Rb2CuCl4 (Cmce)
functional: BEEF-vdW
energy of formation: -1.51 eV/atom

orthorhombic Ba$_4$B$_{11}$O$_{20}$F (Cmc2$_1$, #36)
functional: revTPSS
energy of formation: -2.70 eV/atom

CdSiP2 (I-42d)
functional: PBEsol
energy of formation: -0.21 eV/atom
measured: formation enthalpy = -108.8 kJ/mol

tetragonal Au$_2$Hf (I4/mmm, #139)
functional: PET-OMATPES (a learned potential that was trained on r2SCAN), at its own relaxed structure and not DFT's
volume: 18.3 Å³/atom

tetragonal TmPO$_4$ (I4$_1$/amd, #141)
functional: HSE06
remark: without LO-TO splitting
top optical phonon: 1083 cm-1
measured: highest zone-centre phonon = 1061 cm⁻¹ (295 K, micro-Raman)

B20 MnSi (P2$_1$3, #198)
functional: RPBE
energy of formation: -0.42 eV/atom
measured: formation enthalpy = -60.7 kJ/mol, or -0.315 eV/atom (298 K)

claudetite (As$_2$O$_3$), at the r2SCAN+rVV10 geometry
functional: HSE06 with spin-orbit coupling
calculated least direct gap: 5.22 eV
measured: band gap = 4.0 eV (monoclinic)

Sc$_2$ZnS$_4$ thiospinel
functional: LAK
energy of formation: -1.87 eV/atom